According to vdW-DF-cx, UPdAu4 (space group F-43m, cubic) has a DOS within ~0.2 eV of E_F of 3.213 states/eV per atom.

According to DFT-r2SCAN, Mn7CuN2 (space group P4/mmm, tetragonal) has a DOS within ~0.2 eV of E_F of 0.537 states/eV per atom, a spin polarization near E_F of -50.96 % and a maximum local spin moment of 3.890 μ_B.

At the r2SCAN+SOC level, L12 Mn3Ge (space group Pm-3m, cubic) shows a DOS within ~0.2 eV of E_F of 0.613 states/eV per atom, a maximum local spin moment of 3.190 μ_B and a largest magnitude of the atomic orbital moment μ_L of 0.003 μ_B. When it is measured, the ordered moment is 0.87 μB (powder, for Mn, saturation magnetisation per Mn).

According to optPBE-vdW, strontium mononitride (space group C2/m, monoclinic) has a DOS within ~0.2 eV of E_F of 0.527 states/eV per atom.

According to DFT-r2SCAN, HfCoGa2 (space group Cmcm, orthorhombic) ((100) biaxial strain, ε_∥ = +2%, ε_⊥ = 0) has a DOS within ~0.2 eV of E_F of 0.415 states/eV per atom and an average in-plane stress (tensile positive) of 6.138 GPa.

At the DFT-r2SCAN level, Ce2Pd4CuGa3 (space group P-4m2, tetragonal) shows a DOS within ~0.2 eV of E_F of 0.723 states/eV per atom, a spin polarization near E_F of 17.45 % and a maximum local spin moment of 0.963 μ_B.

At the HISS+SOC level, Zn2In2GaGe (space group P1, triclinic) (under biaxial strain of +1.6% in the (001) plane) shows a DOS within ~0.2 eV of E_F of 0.293 states/eV per atom.

According to BEEF-vdW, La3CuZn2CdSi2 (space group Amm2, orthorhombic) has a DOS within ~0.2 eV of E_F of 0.469 states/eV per atom.